When Sr2Ag6In in P-3m1 is calculated with HSE06 hybrid DFT, the average volume per atom is 23.9 Å³ per atom.

We ran r2SCAN meta-GGA on Sr6AlGa3As8 in P1 and found that its average volume per atom is 27.1 Å³ per atom.

When Zr2GaC in R-3m is calculated with r2SCAN meta-GGA, the average volume per atom is 16.9 Å³ per atom.

We ran rigid-ion Morse (force field) on Sr6TiO8 in Fm-3m and found that its average volume per atom is 17.2 Å³ per atom.

When Rb2Pd3S4 in Fddd is calculated with r2SCAN meta-GGA, the average volume per atom is 25.0 Å³ per atom.

When Ta3TiSi4 in Cmc21 is calculated with PET-OMAD-S (machine-learned potential), the average volume per atom is 14.9 Å³ per atom.

When Fe2Co5Ni4Pd in C2/m is calculated with PET-OMat-S (machine-learned potential), the average volume per atom is 11.4 Å³ per atom.

We ran r2SCAN meta-GGA on CaY5Se6 in C2/m and found that its average volume per atom is 24.1 Å³ per atom.

We ran HSE06 hybrid DFT on Cu2CdSiS2Se2 in Fmm2 and found that its average volume per atom is 21.0 Å³ per atom.

When ScZrIn in I4mm is calculated with DFT (PBEsol), the average volume per atom is 22.1 Å³ per atom.

We ran PET-OMAD-S (machine-learned potential) on BeHgZnS3 in Imm2 and found that its average volume per atom is 19.1 Å³ per atom.

We ran BEEF-vdW on Ir3Rh3Al8 in Pm and found that its average volume per atom is 15.1 Å³ per atom.

When In4GaAs3Sb2 in R3m is calculated with DFT (PBEsol), the average volume per atom is 29.6 Å³ per atom.

When tungsten(IV) telluride in Pnma is calculated with rVV10, the average volume per atom is 27.1 Å³ per atom.

When elemental tin in Cmcm is calculated with PET-OMat-S (machine-learned potential), the average volume per atom is 40.0 Å³ per atom. In the lab, Sn (I41/amd) shows a volume of 27.06 Å³/atom (298 K, diffraction).

When Ti3Pd2PtGe2Si in Amm2 is calculated with DFT (PBEsol), the average volume per atom is 15.0 Å³ per atom.

When Li9SiGe2 in Immm is calculated with DFT-LDA, the average volume per atom is 13.9 Å³ per atom.

We ran SevenNet-0 (machine-learned potential) on RuCo5Al6 in Cmmm and found that its average volume per atom is 12.0 Å³ per atom.

We ran r2SCAN+rVV10 on Ir4NiPd4 in Imm2 and found that its average volume per atom is 13.9 Å³ per atom.

We ran MACE-MPA-0 (machine-learned potential) on Hf2WIrO8 in Cmm2 and found that its average volume per atom is 12.2 Å³ per atom.

We ran DFT (PBEsol) on MgBeCd4Zn2Te8 in Cm and found that its average volume per atom is 30.8 Å³ per atom.

When BaSr3Ca4Bi4S2 in Amm2 is calculated with DFT (PBEsol), the average volume per atom is 33.6 Å³ per atom.

When Rh2NiAl3 in P2/m is calculated with DFT (PBEsol), the average volume per atom is 12.8 Å³ per atom.

We ran r2SCAN meta-GGA on Ti4InBiN2 in P-6m2 and found that its average volume per atom is 15.0 Å³ per atom.